- orthorhombic Ag2Ga2SeTe3 (space group Fmm2): PBEsol formation energy per atom -0.09 eV atom⁻¹
- PbMgSSe (space group R3m): GLLB-SC calculated E_gap 3.36 eV
- HfZr2N3 (space group P-3m1): PBE cell volume per atom 12.0 Å³/atom
- rhombohedral NiO (space group R-3m), uniaxially strained by -1% along [11-20]: PBEsol cell volume per atom 8.7 Å³/atom [observed: unstrained NiO (Fm-3m): volume 9.11 Å³/atom (diffraction)]